Computed values

1. Sr2HfPbO6 [P4/mmm]: GGA-PBEsol atomic volume 14 Å3/atom
2. MnNb2O6 [P42/mnm], -1.6% uniaxial strain along [110]: GGA-PBEsol atomic volume 11 Å3/atom [measured: unstrained MnNb2O6 (Pbcn): volume 11.73 Å³/atom (diffraction)]
3. C16 Zr2Ni [I4/mcm], +1% biaxial strain in the (001) plane: GGA-PBE atomic volume 19 Å3/atom [measured: unstrained Zr2Ni (I4/mcm): volume 18.47 Å³/atom (diffraction)]
4. Cu4NH [P-43m], +2.4% biaxial strain in the (001) plane: PET-OMat-S (machine-learned potential) atomic volume 11 Å3/atom
5. Hg3Te2S [P-3m1]: SevenNet-l3i5 (machine-learned potential) atomic volume 26 Å3/atom
6. WMo6 [R-3], -2% biaxial strain in the (0001) plane: MACE-MPA-0 (machine-learned potential) atomic volume 15 Å3/atom
7. SnSiGe2 [Pmm2], -3% biaxial strain in the (010) plane: GFN1-xTB (tight binding) atomic volume 25 Å3/atom
8. MnGeN2 [P3m1], -2% biaxial strain in the (0001) plane: GGA-PBE (remark: not the ground state) atomic volume 11 Å3/atom
9. W3MoSe4Te4 [Pmm2]: PBE+D3(BJ) atomic volume 22 Å3/atom
10. BaHfV2O7 [Imma]: r²SCAN atomic volume 12 Å3/atom
11. MnNiAsBr [P3m1]: GGA-PBEsol atomic volume 17 Å3/atom
12. CeNO4 [Cmcm], -3% uniaxial strain along [100]: MACE-MPA-0 (machine-learned potential) atomic volume 17 Å3/atom
13. body-centered cubic Mo: GGA-PBE atomic volume 16 Å3/atom [measured: volume 15.59 Å³/atom (diffraction)]
14. PtAl3 [C2/m]: PET-OMat-S (machine-learned potential) atomic volume 16 Å3/atom
15. ScInB2O6 [R-3], -1.2% uniaxial strain along [1-100]: GGA-PBEsol atomic volume 10 Å3/atom
16. SrCu2B2O6 [I4/mcm], +2% biaxial strain in the (100) plane: PET-OMat-S+D3(BJ) (machine-learned potential) (remark: not the ground state) atomic volume 13 Å3/atom [measured: unstrained SrCu2B2O6 (I4/mcm): volume 12.25 Å³/atom (diffraction)]
17. WRe2SnTe8 [Pm], at 8 GPa: PBE+D3(BJ) atomic volume 22 Å3/atom
18. cubic GaN, at 3 GPa: Stillinger-Weber (force field) atomic volume 11 Å3/atom [measured: GaN (P63mc) at ambient pressure: volume 11.52 Å³/atom (diffraction)]
19. SrBaHf2O6 [P4/mmm], +0.8% biaxial strain in the (110) plane: GGA-PBE atomic volume 15 Å3/atom
20. CdZnSeTe [P3m1], +1.6% uniaxial strain along [11-20]: GGA-PBEsol atomic volume 28 Å3/atom
21. TiCo2Be [Fm-3m]: GGA-PBEsol atomic volume 10 Å3/atom
22. HfPtSe4 [C2/m]: rev-vdW-DF2 atomic volume 24 Å3/atom
23. ilmenite-type MgGeO3 [R-3]: rigid-ion Morse (force field) atomic volume 10 Å3/atom [measured: volume 9.67 Å³/atom (diffraction)]
24. BaSrPb2O6 [Imm2]: WC atomic volume 16 Å3/atom
25. GaAl2As3 [P3m1]: GGA-PBEsol atomic volume 23 Å3/atom
26. PtNi3Ge2Si2 [Pm]: PET-OMat-S (machine-learned potential) atomic volume 14 Å3/atom
27. SiGeO4 [P21], +3% biaxial strain in the (001) plane: GGA-PBE atomic volume 17 Å3/atom
28. TiZr3O8 [Pmmm]: r²SCAN atomic volume 11 Å3/atom
29. HfTi3Si2Ge2 [Pm], -2% uniaxial strain along [100]: GGA-PBEsol atomic volume 16 Å3/atom
30. ScPb2BiO6 [Fm-3m]: SevenNet-0 (machine-learned potential) atomic volume 15 Å3/atom
31. CuCoPtNi [Pmmm]: PET-OMat-S (machine-learned potential) atomic volume 12 Å3/atom
32. TiSnSe4 [P2/m], at 4 GPa: PBE+D3(BJ) atomic volume 22 Å3/atom